We ran PET-OMat-S (machine-learned potential) on a substitutional nitrogen impurity at the carbon site (next to 2 C and 2 Si) in monoclinic silicon carbide in Cm (1 in 15) and found that its substitution energy E_sub is -0.88 eV.
We ran PBE on a 2D sheet of orthorhombic NbWS4 in Pmma (1 layer) and found that its density of states N(E) averaged over approximately EF ± 0.2 eV is 0.455 states/eV per atom.
We ran PBEsol on InGaSb2 in Cm and found that its average volume per atom is 24.8 Å³/atom.
When a substitutional tantalum impurity at the tungsten site (site 1 of 2) in orthorhombic W3MoSi8 in Cmmm (1 in 9) is calculated with r2SCAN, the cell parameter a is 4.547 Å, the unit-cell parameter b is 7.834 Å, the lattice parameter c is 9.096 Å, the average bond length at the dopant site (10 nearest neighbors) is 2.628 Å and the change in average atomic volume is 0.625 %.
We ran PBEsol on InAl3As3Sb in Cm and found that its ΔHf is -0.29 eV per atom.
We ran PBEsol on CrBO3 in R-3c and found that its cell parameter a is 4.572 Å and its lattice parameter c is 14.16 Å. Measurements on CrBO3 (R-3c) find a = 4.573, c = 14.23 Å (diffraction).
When a neutral titanium-on-aluminum antisite defect (next to 8 Al, 3 Nb and 1 Ti) in monoclinic TiNbAl6 in C2/m (24-atom cell) is calculated with PBEsol, the density of states N(E) averaged over approximately EF ± 0.4 eV is 0.375 states/eV per atom.
When Ti2ZnSi in Pmmm is calculated with PBEsol, the density of states N(E) averaged over approximately EF ± 0.2 eV is 0.773 states/eV per atom, the GH is 62.22 GPa, the Young's modulus (Voigt–Reuss–Hill average) is 162.6 GPa, the Poisson's ratio (Voigt–Reuss–Hill average) is 0.306, the isotropic aggregate VP is 6.392 km s⁻¹ and the vt (polycrystal) is 3.376 km s⁻¹.
When RbAsF6 in R-3 is calculated with PBE, the calculated VBM–CBM gap is 4.94 eV.
We ran PET-OMat-S (machine-learned potential) on NbW6 in C2/m and found that its lowest optical-branch frequency at the BZ center (negative for an imaginary mode) is 98.25 1/cm.
We ran r2SCAN on InGa2PAs2 in Imm2 and found that its cell parameter a is 4.055 Å, its unit-cell parameter b is 12.13 Å and its lattice parameter c is 5.754 Å.
When a neutral C interstitial in WTi3C4 in R-3m (32-atom cell) is calculated with r2SCAN, the largest host-atom relaxation distance is 0.479 Å.
We ran LDA on rhombohedral InScGa2O6 in R3 (remark: doubtful: it includes the strain energy of another functional's geometry) and found that its enthalpy of mixing ΔH_mix from the R3 end members InGa3O6 and InSc3O6 is 8.516 meV/atom.
When the hexagonal NaNbO2(11-20) surface in P6_3/mmc (4.5 Å film) is calculated with PBE, the WF is 2.73 eV.
When the tetragonal In2GaAs3(100) surface in I-4m2 (4.2 Å film) is calculated with PBE+D3(BJ), the electron affinity χ is 3.87 eV.
When hexagonal Zr2AlN in P6_3/mmc is calculated with revPBE, the density of states N(E) averaged over approximately EF ± 0.4 eV is 0.378 states/eV per atom.
We ran PBEsol on the trigonal TiCrSb2(10-10) surface in P-3m1 (3.5 Å film) (remark: doubtful) and found that its density of states N(E) averaged over approximately EF ± 0.2 eV is 0.780 states/eV per atom, its spin polarisation in the vicinity of the Fermi level is -19.21 % and its maximum spin magnetic moment on a single atom is 2.921 μ_B.
We ran PBEsol on hexagonal RbKBa6 in P-6m2 and found that its density of states N(E) averaged over approximately EF ± 0.4 eV is 1.578 states/eV per atom.
When the trigonal Ag3In(10-10) surface in P-3m1 (5.2 Å film) is calculated with rev-vdW-DF2 (remark: doubtful), the density of states N(E) averaged over approximately EF ± 0.2 eV is 0.367 states/eV per atom.
We ran PBE+D3(BJ) on the w-aluminum nitride(10-10) surface (5.4 Å film) and found that its electron affinity χ is 3.02 eV. As measured, AlN (P63mc) has an electron affinity of 1.9 eV.
We ran PBEsol on RuNiAl2 in P4/mmm and found that its average volume per atom is 12.5 Å³/atom.
When a substitutional tantalum impurity at the vanadium site in cubic KNaVF6 in F-43m (1 in 4) is calculated with PBEsol (remark: doubtful), the substitution energy E_sub is -1.83 eV.
We ran LDA+SOC on a 2D sheet of orthorhombic germanium monosulfide (1 layer) and found that its E_vac − E_VBM is 5.16 eV. As measured, GeS (orthorhombic layered, Pnma) has an ionisation energy of 5.74 eV (XPS).
We ran WC on the (010) surface of Ge2Sc2SeTe4 in Cm (5.8 Å film) and found that its electron affinity χ is 3.70 eV.